Cu2S [Pn-3m]
functional: revPBE
bulk modulus B: 56 GPa

NiAs-type BiNi, under uniaxial strain of -1% in the [0001] direction
functional: DFT-PBEsol
lowest zone-center optical phonon frequency (negative if imaginary): 96.68 cm^-1

In4Te2SeS, sheet, ε_xx = +1.5%, other strain components zero, x ∥ shortest lattice vector
functional: r2SCAN+rVV10
remark: doubtful
E_vac − E_CBM: 4.3 eV

Al3GaN4 [P3m1], at 4.5 GPa
functional: HSE06@PBE
theoretical E_g (direct): 4.649 eV
experiment: Al0.75Ga0.25N (alloy, wurtzite, P63mc): band gap = 5.25 eV (film, 300 K, deep-UV photoluminescence)